With HSE06, we obtain for HfZrCu2Ga2 (P-6m2) (+0.5% uniaxial strain parallel to [0001]) a calculated VBM–CBM gap of 0.00 eV.
With PBEsol, we obtain for hexagonal ZrO (P-62m) (at 10 GPa) a calculated VBM–CBM gap of 0.00 eV.
With HSE06, we obtain for ZrIrAs (P42/mmc) a calculated VBM–CBM gap of 0.00 eV.
Calculations on InAlN2 (P3m1) with HSE06 yield a calculated VBM–CBM gap of 2.17 eV. When Al0.5In0.5N (alloy, wurtzite, P63mc) is measured, the optical gap is 2.56 eV (film, sputtered on sapphire, degenerate n-type 10^20-10^21 cm-3, Burstein-Moss shifted).
Calculations on In4AlP4Sb (Imm2) with HSEsol yield a calculated VBM–CBM gap of 0.89 eV.
Calculations on PbSnO3 (lead metastannate) (I4/mcm) (ε_biax = -1.5% in the (001) plane) with r2SCAN yield a calculated VBM–CBM gap of 2.37 eV. Measurements on unstrained PbSnO3 (Fd-3m) find a band gap of 2.8 eV (powder, UV-vis diffuse reflectance).
Calculations on PbGeSi (P-3m1) (ε_biax = +1.2% in the (0001) plane) with HSE06 yield a calculated VBM–CBM gap of 0.00 eV.
Calculations on NbIrCuAl (P4/nmm) with PBEsol yield a calculated VBM–CBM gap of 0.00 eV.
With HSE06+D3(BJ), we obtain for SbS (C2/c) (at 3 GPa) a calculated VBM–CBM gap of 0.71 eV.
Calculations on CaPtO3 (Cmcm) (+1.5% shear strain between [100] and [010]) with HSE06 yield a calculated VBM–CBM gap of 3.02 eV.
Calculations on PuGa (P4/mmm) with HSE06 (remark: not the ground state) yield a calculated VBM–CBM gap of 0.00 eV.
Calculations on InGa4AlP6 (Pmm2) (+3% uniaxial strain along [001], other dimensions held) with B3PW91 yield a calculated VBM–CBM gap of 2.57 eV.
With rVV10, we obtain for W2VS5Te (P3m1) (on the lattice of W2ZrS5Te) a calculated VBM–CBM gap of 0.00 eV.
With LAK, we obtain for TiCo2Al (P4/mmm) (in the unit cell of TiRu2Al) (remark: doubtful) a calculated VBM–CBM gap of 0.00 eV.
Calculations on Zr4SSe6Te (P3m1) with LDA yield a calculated VBM–CBM gap of 0.00 eV.
Calculations on Ga2Al5Sb7 (R3m) (ε_biax = +2% in the (0001) plane) with PBEsol yield a calculated VBM–CBM gap of 0.20 eV.
With PBEsol, we obtain for hafnium tin carbide MAX phase (P6_3/mmc) a calculated VBM–CBM gap of 0.00 eV.
With HSE06, we obtain for Th2NAsO (P3m1) a calculated VBM–CBM gap of 1.49 eV.
With N12, we obtain for Ir3Fe (Cmcm) ((001) plane strained biaxially by +2%, remaining dimensions unchanged) a calculated VBM–CBM gap of 0.00 eV.
With r2SCANh+SOC, we obtain for CsNbS2 (P-6m2) a calculated VBM–CBM gap of 0.75 eV.
Calculations on C9H9NO2 (P-1) (ε_biax = -1.2% in the (001) plane) with DD-RSH-CAM yield a calculated VBM–CBM gap of 5.62 eV.
Calculations on SnPtO4 (Cmmm) (-1.5% biaxial strain in the (100) plane) with r2SCAN yield a calculated VBM–CBM gap of 0.22 eV.
With HSE06, we obtain for Mg3ZnS4 (P-43m) a calculated VBM–CBM gap of 4.09 eV.
Calculations on NbMn4Mo5 (P4/mmm) with PBEsol yield a calculated VBM–CBM gap of 0.00 eV.
Calculations on CaRu2S5O (Cm) with PBEsol yield a calculated VBM–CBM gap of 0.00 eV.
With HSE06, we obtain for Rh2Pt7 (Fmmm) (in the unit cell of Co2Pt7) a calculated VBM–CBM gap of 0.00 eV.
With r2SCAN, we obtain for Sr3SnS (Pm-3m) a calculated VBM–CBM gap of 0.28 eV.
Calculations on La2Ni2SnSiAs2 (P4mm) (-0.5% biaxial strain in the (001) plane) with r2SCAN+SOC yield a calculated VBM–CBM gap of 0.00 eV.
Calculations on PtI2Br (C2/c) (+1% biaxial strain in the (001) plane) with r2SCAN yield a calculated VBM–CBM gap of 0.35 eV.
With GW (G0W0 from r2SCAN), we obtain for TlI-type stannous sulfide (ε_biax = +3% in the (001) plane) a calculated VBM–CBM gap of 0.84 eV. Experimentally, unstrained SnS (Pnma) has a band gap of 1.09 eV.
Calculations on Pd3Ni3Ag2AuSn6 (R3) (ε_biax = +2% in the (10-10) plane) with HSEsol yield a calculated VBM–CBM gap of 0.00 eV.
With DD-RSH-CAM, we obtain for Cs2YbBrCl3 (Cmcm) (remark: 4f levels left out) a calculated VBM–CBM gap of 7.83 eV.